Simulation summary

With DFT-PBE, we obtain for TiMoN$_{2}$ (#187) (under uniaxial strain of +1.2% in the [1-100] direction) a V/N of 9.9 Å³/atom.

Calculations on Sc$_{2}$GaAlN$_{4}$ (#160) (P = 9 GPa) with DFT (LDA) yield a V/N of 9.5 Å³/atom.

Calculations on Mg$_{2}$ZnO$_{3}$ (#164) with PET-OMat-S+D3(BJ) (machine-learned potential) yield a V/N of 9.5 Å³/atom.

Calculations on Pb5C3Ge2 (R3m) with DFT (LDA) yield a V/N of 22.6 Å³/atom.

Calculations on NiAsSe (#198) (P = 8 GPa) with rSCAN yield a V/N of 15.6 Å³/atom. Experiment gives NiAsSe (P213) at ambient pressure a volume of 16.66 Å³/atom (diffraction).

Calculations on ordered Si$_{0.5}$Ge$_{0.5}$ (#8) (under uniaxial strain of -1.2% in the [010] direction) with CHGNet 0.3.0 (machine-learned potential) yield a V/N of 22.0 Å³/atom.

With MACE-MPA-0 (machine-learned potential), we obtain for WZ AlAs a V/N of 23.5 Å³/atom. In the lab, AlAs (F-43m) shows a volume of 22.67 Å³/atom (diffraction).

With DFT-PBE, we obtain for YAgOTe (#156) a V/N of 23.5 Å³/atom.

With DFT-PBEsol, we obtain for Si2N2O (Cmc21) a V/N of 12.0 Å³/atom. Measurements on it find a volume of 11.81 Å³/atom (diffraction).

Calculations on Ti2InS3 (P-3m1) with PET-OMat-S (machine-learned potential) yield a V/N of 19.4 Å³/atom.

Calculations on Al$_{2}$Ge$_{4}$O$_{11}$ (#2) with r²SCAN+D3(BJ) yield a V/N of 13.4 Å³/atom.

With PET-MAD-S 1.6 (machine-learned potential), we obtain for Sr$_{2}$Bi (#139) a V/N of 39.1 Å³/atom. As measured, it has a volume of 36.98 Å³/atom (diffraction).

With DFT (LDA), we obtain for Fe3Sn (Pm-3m) a V/N of 12.8 Å³/atom. Measurements on Fe3Sn (P63/mmc) find a volume of 13.98 Å³/atom (diffraction).

With DFT (LDA), we obtain for GeC$_{5}$ (#156) a V/N of 7.4 Å³/atom.

With DFT-PBEsol, we obtain for Pd$_{2}$Au (#194) (P = 6 GPa) a V/N of 15.2 Å³/atom.

Calculations on omega-Zr with DFT-r2SCAN yield a V/N of 23.1 Å³/atom. When Zr (Im-3m) is measured, the volume is 23.72 Å³/atom (diffraction).